monoclinic Ba3Be4Si4B4O21 in Pc was studied in r²SCAN, where its static dielectric constant equals 9.
Within r²SCAN, rhombohedral MgCN2 (magnesium cyanamide) in R-3m is found to have a static dielectric constant of 8.
orthorhombic ThVO3 in Pnma was studied in r2SCAN+U, with HSE06's ε∞, where its static dielectric constant equals 23.
Within r2SCAN+rVV10, monoclinic Hg8Mo3O13 in P2/c is found to have a static dielectric constant of 16.
rhombohedral Li2TiMoO6 in R3 was studied in r2SCANh, where its static dielectric constant equals 30.
Within HSE06, monoclinic MoB2O6 in C2 is found to have a static dielectric constant of 3.
Within r²SCAN, Sr3SiO in Pnma is found to have a static dielectric constant of 27.
Within r2SCAN+U, with HSE06's ε∞, tetragonal Ta2VO6 in P4_2/mnm is found to have a static dielectric constant of 28.
MoO(OH) in Pmn21 was studied in r2SCAN+U, with HSE06's ε∞, where its static dielectric constant equals 10.
orthorhombic HfGeO4 (hafnium germanate) in Cmcm was studied in r2SCANh, where its static dielectric constant equals 15.
InGa2N3 in Cc was studied in r2SCANh, where its static dielectric constant equals 11.
Within r2SCAN+U, with HSE06's ε∞, orthorhombic Cu3VO6 in Cmc2_1 is found to have a static dielectric constant of 12.
rhombohedral ordered Sn0.75Ge0.25S in R3 was studied in r2SCANh, where its static dielectric constant equals 19.
K2Hf3O6(O2) in C2/m was studied in HSE06, where its static dielectric constant equals 9.
triclinic SiB8O8F12 in P1 was studied in r²SCAN, where its static dielectric constant equals 3.
Within r2SCANh, NaCdBSe3 in P-1 is found to have a static dielectric constant of 9.
tetragonal LiLuF4 (LLF) in P-42c was studied in r²SCAN, where its static dielectric constant equals 8.
Within r2SCAN+U, monoclinic Cu2MgTiO4 in C2/m is found to have a static dielectric constant of 22.
Within r2SCAN+rVV10, hexagonal MgTeS3 in P6_3 is found to have a static dielectric constant of 12.
monoclinic Gd2CuTiO6 in P2_1/m was studied in r2SCAN, with HSE06's ε∞, where its static dielectric constant equals 34.
LaBiFe2O6 in R3 was studied in r2SCAN+U, with HSE06's ε∞, where its static dielectric constant equals 49.
Within r2SCANh, orthorhombic CaTa2O6 (calcium metatantalate) in Pmn2_1 is found to have a static dielectric constant of 81. As measured, CaTa2O6 (phase not stated) has a static permittivity of 21.2 (microwave dielectric ceramic).
orthorhombic MnTaNbO6 in P2_12_12 was studied in r2SCAN+U, with HSE06's ε∞, where its static dielectric constant equals 21.
Within r2SCANh, perovskite bismuth indate in Pna2_1 is found to have a static dielectric constant of 54. Measurements on BiInO3 (Pnma) find a static permittivity of 45 (film, impedance analyser).
monoclinic Cu2Ti2SnO8 in C2/m was studied in r2SCAN+U, with HSE06's ε∞, where its static dielectric constant equals 23.
Within r²SCAN, monoclinic Si29C31 in Cm is found to have a static dielectric constant of 10.
Within r2SCAN+U, with HSE06's ε∞, monoclinic Li6Mg3CrGe2O12 in Pm is found to have a static dielectric constant of 6.
triclinic Li5Al3B2Te10 in P1 was studied in B3LYP, where its static dielectric constant equals 8.
HfZrO4 in P2/c was studied in r²SCAN, where its static dielectric constant equals 24. Experiment gives Hf0.5Zr0.5O2 (orthorhombic Pca2_1 (ferroelectric), Pca21) a static permittivity of 32 (film, 10 nm, 300 K, capacitance-electric field measurement).
monoclinic CaMg5Ta2O2N6 in Pc was studied in r²SCAN, where its static dielectric constant equals 28.
Within HSEsol, orthorhombic CsHgScSe3 in Cmcm is found to have a static dielectric constant of 20.
Within PBEsol, trigonal CaLa4Ti4O15 in P-3c1 is found to have a static dielectric constant of 80. In the lab, CaLa4Ti4O15 (P-3c1) shows a static permittivity of 41 (hexagonal perovskite, ceramic, at microwave frequency).